Compound, Space group, System, Theory, Remark, Result, experimental value
Ca5SrO6, C2/m, "point defect O_{i}, in the growth that favours it most", r²SCAN with HSE06 band edges, -, formation energy ΔE_f with the Fermi level at the center of the bandgap 1.99 eV, -
Cs2KRhC6N6, P21/c, "(10-1) surface plane, top layer N, then CN and CN", r2SCAN meta-GGA, -, filled surface-state level above E_v 0.52 eV; mean in-plane tensile surface stress -0.2 N/m, -
β-Mo2SmRbO8, -, point defect Nb_{Mo}, HSE06 hybrid DFT, 4f levels left out, (+/−) charge transition level above the VBM 1.60 eV; (+/−) charge transition level below the CBM 3.51 eV, -
K2Na2IrO4, P21/c, "(001) surface, ending in half a plane of K over O, Na2O, KIrO, O, O, KIrO, Na2O, O and 2 K", r2SCAN meta-GGA, -, calculated surface bandgap E_g 1.21 eV, -
Y8Si11, Imm2, "(011) surface plane, top layer Y, then Si", r2SCAN meta-GGA, -, E_vac − E_F 3.57 eV, -
ZnSmCsTe3, Cmcm, "(010) surface plane, top layer Cs, then 2 Te", r²SCAN+rVV10, -, out-of-plane displacement of outer cesium atoms (positive away from the slab centre) -0.46 Å, -
Sn4TiO10, P-1, "(112) surface plane, top layer 5 O, then Ti2Sn8O10, from the bulk band edges", r2SCAN meta-GGA, -, electron affinity 5.19 eV, -
GaSiSe3, P-31m, -, r²SCAN+rVV10, -, E_f -0.52 eV per atom, -
monoclinic ZrO2, P21/c, Ge on Zr's site next to Ta on Zr's site, HSE06 hybrid DFT, -, "complex binding energy (Ge_{Zr}^{•} + Ta_{Zr}^{•} → (Ge_{Zr}–Ta_{Zr})^{••}, positive if bound) -0.07 eV; complex binding energy (Ge_{Zr}^{×} + Ta_{Zr}^{•} → (Ge_{Zr}–Ta_{Zr})^{•}, positive if bound) 0.20 eV; complex binding energy (Ge_{Zr}′′ + Ta_{Zr}^{•} → (Ge_{Zr}–Ta_{Zr})′, positive if bound) 0.45 eV", -
β-V2O5, P21/m, -, r²SCAN+rVV10, -, cell volume per atom 11.1 Å³ per atom, V2O5 (Pmmn): volume 12.65 Å³/atom (diffraction)
Cu3AsF12, Im-3m, "(100) surface plane, top layer F, then Cu3AsF8", r2SCAN meta-GGA, "The work function lies outside the usual range, so it may be wrong", E_vac − E_F 7.77 eV, -
CuPd2Mg, Fm-3m, "(100) surface plane, top layer 2 Pd, then MgCu and, on the other side, top layer MgCu, then 2 Pd", r2SCAN meta-GGA, -, surface energy averaged over both terminations 1.67 J/m2; mean tensile surface stress τ (in-plane average) 1.4 N/m, -